Calculations on CrAlSi [P3_212, no. 153] with DFT (r2SCAN) yield a maximum local magnetic moment of 1.13 μB, a J_s of 0.30 T, an absolute value of the spin polarization at E_F of 93 % and an energy advantage of parallel spin alignment over the best alternative arrangement of 1 meV per magnetic atom.

Calculations on CsReBr4 [C2/c] with r2SCAN+rVV10 yield a maximum local magnetic moment of 2.46 μB, a J_s of 0.00 T and an energy advantage of parallel spin alignment over the best alternative arrangement of -112.8 meV per magnetic atom.

Calculations on K4Ru2H7P4O18 [P2_1/c, no. 14] with r2SCAN+rVV10 (remark: the magnetic order is undecided) yield a maximum local magnetic moment of 1.05 μB and a J_s of 0.08 T.

With DFT (r2SCAN), we obtain for GdOs3BeB [P6_3/mmc, no. 194] a maximum local magnetic moment of 7.12 μB, a J_s of 0.92 T, an absolute value of the spin polarization at E_F of 1 % and an energy advantage of parallel spin alignment over the best alternative arrangement of 31 meV per magnetic atom.

With DFT (r2SCAN), we obtain for TiRuAs [Ima2, no. 46] a maximum local magnetic moment of 0.49 μB, a J_s of 0.08 T, an absolute value of the spin polarization at E_F of 0.0 % and an energy advantage of parallel spin alignment over the best alternative arrangement of 5 meV per magnetic atom.

With DFT (PBE), we obtain for CrReMn2H2 [C2/m] a maximum local magnetic moment of 0.49 μB, a J_s of 0.00 T, an absolute value of the spin polarization at E_F of 0.0 % and an energy advantage of parallel spin alignment over the best alternative arrangement of -2 meV per magnetic atom.

Calculations on Y2TiAl3 [R-3m, no. 166] with DFT (r2SCAN) yield a maximum local magnetic moment of 0.69 μB, a J_s of 0.00 T, an absolute value of the spin polarization at E_F of 0.0 % and an energy advantage of parallel spin alignment over the best alternative arrangement of -22 meV per magnetic atom.

With r2SCAN+U, we obtain for Li3Zn4Fe3O10 [Pm, no. 6] a maximum local magnetic moment of 3.73 μB, a J_s of 0.00 T and an energy advantage of parallel spin alignment over the best alternative arrangement of -192 meV per magnetic atom.

With r2SCAN+U+rVV10, we obtain for Na3GdMn2O6 [C2/m, no. 12] a maximum local magnetic moment of 6.80 μB, a J_s of 0.00 T and an energy advantage of parallel spin alignment over the best alternative arrangement of -22 meV per magnetic atom.

Calculations on Li2Co2(SO4)3 [I-4, no. 82] with r2SCAN+U yield a maximum local magnetic moment of 2.53 μB, a J_s of 0.00 T and an energy advantage of parallel spin alignment over the best alternative arrangement of -1 meV per magnetic atom.

With r2SCAN+U+rVV10, we obtain for TlFeCl3 [Cmmm, no. 65] a maximum local magnetic moment of 3.56 μB, a J_s of 0.00 T and an energy advantage of parallel spin alignment over the best alternative arrangement of -70 meV per magnetic atom.

With r2SCAN+U+rVV10, we obtain for Ca2Mn2AsBr5 [P-3m1, no. 164] a maximum local magnetic moment of 4.56 μB and a J_s of 0.00 T.

Calculations on zircon-type LuCrO4 with DFT (r2SCAN) yield a maximum local magnetic moment of 0.81 μB, a J_s of 0.15 T, an absolute value of the spin polarization at E_F of 100 % and an energy advantage of parallel spin alignment over the best alternative arrangement of 14 meV per magnetic atom.

Calculations on Cs2RbMnCl6 [P2_1/c, no. 14] with r2SCAN+rVV10 (remark: the magnetic order is undecided) yield a maximum local magnetic moment of 3.61 μB, a J_s of 0.15 T and an energy advantage of parallel spin alignment over the best alternative arrangement of 0.0 meV per magnetic atom.

Calculations on Sr2CuO3 [Immm, no. 71] with r2SCAN+rVV10 yield a maximum local magnetic moment of 0.46 μB, a J_s of 0.00 T and an energy advantage of parallel spin alignment over the best alternative arrangement of -74 meV per magnetic atom. As measured, Sr2CuO3 (Immm) has an ordered moment of 0.06 μB (orthorhombic chain cuprate, single crystal, for Cu, muon spin rotation and neutron diffraction).

With DFT (r2SCAN), we obtain for Na2MnRhP2 [P4/nmm, no. 129] a maximum local magnetic moment of 3.74 μB, a J_s of 0.00 T, an absolute value of the spin polarization at E_F of 0.0 % and an energy advantage of parallel spin alignment over the best alternative arrangement of -494 meV per magnetic atom.